Calculated properties

orthorhombic TiSb4 (Ibam, No. 72) / HISS+SOC / calculated band gap: 0.0 eV
monoclinic Ag2CuAu9 (C2/m, No. 12), ε_biax = +1.5% in the (100) plane, all other strains zero / HSE06 hybrid DFT / calculated band gap: 0.0 eV
orthorhombic Zn8SeTe7 (Pmm2, No. 25) / HSE06 hybrid DFT / calculated band gap: 2.0 eV
monoclinic Al8N4AsP3 (Cm, No. 8), +0.75% axial strain in the [010] direction / TPSSh / calculated band gap: 0.7 eV
hexagonal YIrAl (P-62m, No. 189), lattice fixed to that of UIrAl / DFT-LDA / calculated band gap: 0.0 eV
α-AgGaO2 (R-3m), +0.8% uniaxial strain along [0001] / DSH / calculated band gap: 2.4 eV; vs experiment: unstrained AgGaO2 (α, delafossite, R-3m): band gap = 2.38 eV
monoclinic Mg4NiPtS8 (C2/m, No. 12), -0.8% axial strain in the [100] direction / r2SCAN meta-GGA / calculated band gap: 0.0 eV
monoclinic C6H10S2 (P21/c, No. 14), -0.75% (001) biaxial strain / HSE06+D3 / calculated band gap: 4.7 eV
triclinic Co2Cu2NiAl5 (P-1, No. 2) / GGA-PBEsol / calculated band gap: 0.0 eV
monoclinic C6Br3I3 (C2/c, No. 15) / mBEEF / calculated band gap: 1.8 eV
monoclinic C2H4P4 (Cc, No. 9), under 3 GPa / r2SCAN+D3(BJ)-ATM / calculated band gap: 1.1 eV
monoclinic Na4GaCl5 (C2/m, No. 12) / HSE06 hybrid DFT / calculated band gap: 4.7 eV
HfTa2Ge2 (P4/mbm), +1% uniaxial strain along [110] / r2SCAN meta-GGA / calculated band gap: 0.0 eV
triclinic CsH5P2O8 (P-1, No. 2) / HSE06 hybrid DFT / calculated band gap: 7.7 eV
Pb5HgSSe5 (R3) / HSE06 hybrid DFT / calculated band gap: 1.1 eV
trigonal Sc9In2GaN3 (P-3m1, No. 164), lattice fixed to that of Ti9In2GaN3 / LAK / calculated band gap: 0.0 eV
monoclinic PtTaBr6 (C2/m, No. 12) / HSE06 hybrid DFT / calculated band gap: 0.0 eV
orthorhombic BaSnS3 (Cmcm, No. 63) / HSE06 hybrid DFT / calculated band gap: 0.9 eV
Co4CuIn3 (P3m1) / SOGGA11 / calculated band gap: 0.0 eV
orthorhombic Mg2AlSbN4 (Pmn21, No. 31), +0.75% axial strain in the [001] direction / HSE06 hybrid DFT / calculated band gap: 3.1 eV
monoclinic Hf2TiTaO8 (C2/m, No. 12) / HSE06 hybrid DFT / calculated band gap: 2.3 eV
tetragonal LaCoAuGa2 (P4/nmm, No. 129) / GGA-PBEsol / calculated band gap: 0.0 eV
CsCl-type CaTe, under 1.5 GPa / GGA-PBEsol / calculated band gap: 0.0 eV; vs experiment: CaTe (Fm-3m) at ambient pressure: optical gap = 4.1 eV
monoclinic BiS (C2/m, No. 12) / HSE06+D3(BJ) / calculated band gap: 0.0 eV